Calculated properties

Within DFT-LDA, rhombohedral CdCl2 [R-3m] is found to have a volume of 22.8 Å³ per atom. As measured, it has a volume of 24.94 Å³/atom (diffraction). Within r²SCAN, triclinic ordered Ta1.25Nb0.75O3 [P1] is found to have a volume of 13.7 Å³ per atom. Within MACE-MPA-0 (machine-learned potential), tetragonal Cu4PbBaO4 [I-4m2] is found to have a volume of 16.2 Å³ per atom. Ti3MoCo2Si3 [Amm2] was studied in r2SCAN+rVV10, where its volume equals 13.4 Å³ per atom. triclinic GaAl3In2P3As3 [P1] was studied in r²SCAN, where its volume equals 23.3 Å³ per atom. Within GGA-PBEsol, tetragonal MnYGe [P4/nmm] is found to have a volume of 18.3 Å³ per atom. Experimentally, MnYGe (Pnma) has a volume of 19.69 Å³/atom (diffraction). RuNi5 [Amm2] was studied in r²SCAN, where its volume equals 11.2 Å³ per atom. Within r2SCAN+SOC, orthorhombic Ga4La3 [Immm] is found to have a volume of 26.3 Å³ per atom. Within SevenNet-0 (machine-learned potential), triclinic KB2PO6 [P-1] is found to have a volume of 10.9 Å³ per atom. Within r²SCAN, orthorhombic In4PdLa [Cmcm] is found to have a volume of 24.1 Å³ per atom. Within HISS, monoclinic GaZr3HfSi [C2] is found to have a volume of 19.7 Å³ per atom. monoclinic ordered Bi2S0.5Te2.5 [Cm] was studied in PET-MAD-S 1.6+D3(BJ) (machine-learned potential), where its volume equals 33.5 Å³ per atom. tetragonal Pd4Pt2La2B [I4/mmm] was studied in MACE-MPA-0 (machine-learned potential), where its volume equals 17.7 Å³ per atom. cubic CdO [Fm-3m] was studied in GGA-PBEsol, where its volume equals 12.9 Å³ per atom. In the lab, it shows a volume of 12.94 Å³/atom (diffraction). tetragonal VCsN2 [I41/amd] was studied in WC, where its volume equals 17.9 Å³ per atom. Within PET-MAD-S 1.6 (machine-learned potential), BaAgSn6 [P4/mmm] is found to have a volume of 30.3 Å³ per atom. Within HSE, monoclinic AlGaInP3 [Cc] is found to have a volume of 22.0 Å³ per atom. Within GGA-PBEsol, orthorhombic GaInCuTe4 [P222] is found to have a volume of 30.1 Å³ per atom. Within BEEF-vdW, monoclinic NbHfSe3Te [Pm] is found to have a volume of 26.3 Å³ per atom. monoclinic Ag6RbCsTe3S [Cm] was studied in HSE, where its volume equals 37.9 Å³ per atom. Within MACE-MPA-0 (machine-learned potential), Fe6Co [I4/mmm] is found to have a volume of 11.8 Å³ per atom. Within HSE06+D3, triclinic MgCaP2Te3Se3 [P1] is found to have a volume of 29.2 Å³ per atom. Within r²SCAN, monoclinic Zn5S2SeTe2 [Cm] is found to have a volume of 23.5 Å³ per atom. Within HSE, orthorhombic Ga3Co2Ti [Cmcm] is found to have a volume of 13.8 Å³ per atom. Within GGA-PBEsol, monoclinic Ba2GeNAs [P21/m] is found to have a volume of 25.9 Å³ per atom. hexagonal PbS [P63/mmc] was studied in MACE-MPA-0 (machine-learned potential), where its volume equals 27.6 Å³ per atom. Experimentally, PbS (Fm-3m) has a volume of 25.98 Å³/atom (200 K, diffraction). CaMgNbN3 [C2] was studied in GGA-PBEsol, where its volume equals 13.8 Å³ per atom. Within GGA-PBEsol, monoclinic Pt2ScPrGe2 [C2/m] is found to have a volume of 18.7 Å³ per atom. Within r2SCAN+SOC, orthorhombic Pb2Ba [Pnma] is found to have a volume of 38.3 Å³ per atom. Within PBEsol+D3(BJ)-ATM, orthorhombic Na2KP [Pmmn] (remark: doubtful: it relaxed to a cell whose proportions differ from the given one's by over 8%) is found to have a volume of 25.2 Å³ per atom. tetragonal Al2Zn2Sm [I4/mmm] was studied in GGA-PBEsol (remark: not the ground state), where its volume equals 18.8 Å³ per atom. Within vdW-DF-C09, hexagonal Pt3Mo [P63/mmc] is found to have a volume of 15.0 Å³ per atom.